DFT results

We ran HSE06 on the (101) surface of Mg2Y3Sc (space group P4/mmm) (10.4 Å film) and found that its computed E_gap is 0.00 eV.

We ran HISS on YbFe2Ge2 (space group I4/mmm) and found that its computed E_gap is 0.00 eV. In the lab, it shows a band gap of 0 eV (a metal, no gap).

When NaScSn2O6 (space group R3) is calculated with r2SCAN, the computed E_gap is 3.04 eV.

When the (100) facet of intermetallic Mg₆AuZn (space group I4/mmm) (film 6.8 angstroms in thickness) is calculated with r2SCAN, the computed E_gap is 0.00 eV.

When the (100) surface of Sr3Al2Sn2 (space group Immm) (11.1 Å film) is calculated with HSE06, the computed E_gap is 0.00 eV.

When the barium strontium platinum silicide BaSrPtSi (space group R3m) is calculated with HSE06, the computed E_gap is 0.00 eV.

We ran PBEsol on the (101) surface of ScAgAs2 (space group P4/nmm) (10.7 Å film) and found that its computed E_gap is 0.00 eV.

When Rh₃BSn (space group P4/mbm) is calculated with HSE06, the computed E_gap is 0.00 eV.

When intermetallic Ru₃CoRh₂Al₆ (space group Cmmm) is calculated with r2SCAN, the computed E_gap is 0.00 eV.

We ran HSE06 on the silver copper aluminum selenide AgCuAl₂Se₄ (space group Amm2) and found that its computed E_gap is 1.80 eV.

We ran r2SCAN on a (001) film of RuGaO4 (about 8 Å thick ({101} on the underlying tetragonal axes)) and found that its computed E_gap is 0.00 eV.

When the (110) facet of triclinic cupric tungstate (film 6.9 angstroms in thickness) is calculated with HISS (remark: not the ground state), the computed E_gap is 3.84 eV. Measurements on bulk CuWO4 (P-1) find a band gap of 2.3 eV.

When the (110) facet of intermetallic Ti₂NbPd (space group P4/mmm) (film 4.5 angstroms in thickness) is calculated with HSE06, the computed E_gap is 0.00 eV.

We ran HSE06 on the (110) facet of anti-rutile dititanium nitride (film 6.9 angstroms in thickness) and found that its computed E_gap is 0.00 eV.

We ran r2SCAN on SrMg2InSn (space group I4mm) and found that its computed E_gap is 0.00 eV.

When the (110) facet of intermetallic CoPtNi₃ (space group I4mm) (film 5.5 angstroms in thickness) is calculated with HISS, the computed E_gap is 0.00 eV.

We ran HSE06 on the (110) facet of intermetallic Hf₂FeCu (space group P4/mmm) (film 4.4 angstroms in thickness) and found that its computed E_gap is 0.00 eV.

We ran r2SCAN+SOC on intermetallic Mg₃Ru₂PtSn₃ (space group P6̄2m) and found that its computed E_gap is 0.00 eV.

We ran HSE03 on the (111) facet of intermetallic PuRh₃ (space group Pm3̄m) (film 9.1 angstroms in thickness) and found that its computed E_gap is 0.00 eV. As measured, bulk PuRh3 (AuCu3 type, Pm-3m) has a band gap of 0 eV (metallic, no gap).

We ran r2SCAN on the (100) facet of intermetallic PdGaAl (space group I4mm) (film 5.0 angstroms in thickness) and found that its computed E_gap is 0.00 eV.

We ran HISS on the (0001) facet of intermetallic ScTi₃In₃ (space group P6₃/m) (film 9.4 angstroms in thickness) and found that its computed E_gap is 0.00 eV.

When intermetallic Nb₂TaMo₆ (space group C2/m) is calculated with HISS, the computed E_gap is 0.00 eV.

We ran HSE06 on intermetallic YRuSn₂ (space group Cmcm) and found that its computed E_gap is 0.00 eV.

When Mn2Pd3AgAu5 (space group Cm) is calculated with PBEsol, the computed E_gap is 0.00 eV.

We ran HSE12 on the (010) facet of ordered Ta₀.₅Nb₀.₅Mo (space group Cmm2) (film 9.2 angstroms in thickness) and found that its computed E_gap is 0.00 eV.

We ran LDA on a sheet of SnWMoS6 (space group Cm) (2 layers) and found that its computed E_gap is 0.38 eV.

When the (112̄0) facet of intermetallic CaMgAu₂ (space group R3̄m) (film 11.6 angstroms in thickness) is calculated with HSE06, the computed E_gap is 0.00 eV.

We ran HSE06 on the (010) facet of strontium lanthanum copper telluride SrLaCuTe₃ (space group P2₁/m) (film 6.6 angstroms in thickness) and found that its computed E_gap is 1.55 eV.

We ran HSE06 on a (110)-oriented film of intermetallic Pd₂AgGa (≈8 Å thick, Ag → Cd substitution at the outermost Ag sites) and found that its computed E_gap is 0.00 eV.

When the (101̄0) facet of yttrium palladium zinc germanide Y₃PdZn₃Ge₂ (space group P6̄2m) (film 11.8 angstroms in thickness) is calculated with r2SCAN+D3(BJ), the computed E_gap is 0.00 eV.

When the (010) facet of GeSi₅ (space group Pmn2₁) (film thickness: 11.6 Å, termination: H) is calculated with HSE06, the computed E_gap is 1.54 eV.

We ran LDA on ordered Zn₀.₅Hg₀.₅S₀.₂₅Te₀.₇₅ (space group Cm) and found that its computed E_gap is 0.00 eV.